GGA-PBEsol predicts that calcium indium oxide in Fd-3m, #227 has an effective mass of electrons of 0.30 m_e.
vdW-DF2 predicts that AuBS2 in I-42d has an effective mass of electrons of 0.18 m_e.
HISS predicts that CuSrSeF in P4/nmm, #129 (uniaxial ε_[110] = +2%, ε⊥ = 0) has a calculated smallest direct gap of 2.850 eV, an E_strain of 2.188 meV per atom and a uniaxial stress (tension positive) of 1.865 GPa. As measured, CuSrSeF (P4/nmm) has an optical gap of 2.8 eV (at an unstated temperature, by optical transmission, on a film).
HSE predicts that MoLu₂O₆ in I-42m, #121 (remark: without LO-TO splitting) has an ω_max(Γ) of 991 cm-1.
GGA-PBEsol predicts that MnCd₂Te₃ in P6₃mc, #186 (remark: not the ground state; doubtful) has an effective mass of electrons of 0.84 m_e.
PET-MAD-S 1.6+D3(BJ) (machine-learned potential) predicts that thortveitite (scandium pyrosilicate) in C2/m, #12 (at a pressure of 3 GPa) has an average lattice thermal conductivity at 300 K of 8.980 W m⁻¹ K⁻¹ and an orientation-averaged phonon thermal conductivity at 300 K for isotopically pure material of 8.992 W m⁻¹ K⁻¹. When Sc2Si2O7 (C2/m) at ambient pressure is measured, the thermal conductivity is 9.3 W/(m K) (polycrystal, 295 K, steady-state thermoreflectance).
GGA-PBEsol gives IrGe in P2₁3, #198 a DOS within ~0.2 eV of EF of 0.166 states/eV per atom.
OFR2 predicts that CuNi₂Ru in P-6m2, #187 (-1.5% strain applied along the [1-100] axis) has a DOS within ~0.2 eV of EF of 1.075 states/eV per atom and a ⟨vF⟩ of 3.202 10⁵ m/s.
HSE gives GaHg₂AgSe₂S₂ in Cm, #8 (lattice fixed to that of AgHg₂InSe₂S₂) a calculated smallest direct gap of 0.583 eV.
N12 predicts that GaTi₂ in I4/mmm, #139 has a DOS within ~0.2 eV of EF of 0.895 states/eV per atom and a ⟨vF⟩ of 2.576 10⁵ m/s.
HSEsol predicts that MgCd2Zn2S5 in Imm2 (-0.5% biaxial strain in the (001) plane) has a calculated band gap Eg of 2.7 eV.
r²SCAN+D3(BJ) gives Bi₂Na₃SbTe₆ in C2/m, #12 a mean high-frequency relative permittivity of 12.49 and a polarization-averaged long-wavelength refractive index of 3.534.
GGA-PBEsol gives hexagonal diamond elemental silicon in P6₃/mmc, #194 (-1.5% biaxial strain parallel to (10-10)) (remark: without LO-TO splitting) an ω_max(Γ) of 515 cm-1. Measurements on unstrained Si (4-layer polytype, P63/mmc) find a highest zone-centre phonon of 516 cm⁻¹ (powder, Raman at room temperature).
GGA-PBEsol gives Zn₂MgSSeTe in P1, #1 a cell volume per atom of 24 Å³ per atom.
HISS predicts that tungsten triselenide in Im-3, #204 (-1% biaxial strain parallel to (001)) has a calculated band gap Eg of 0.0 eV.
WC predicts that CuCoW in Imm2, #44 has a DOS within ~0.2 eV of EF of 0.636 states/eV per atom and a ⟨vF⟩ of 3.798 10⁵ m/s.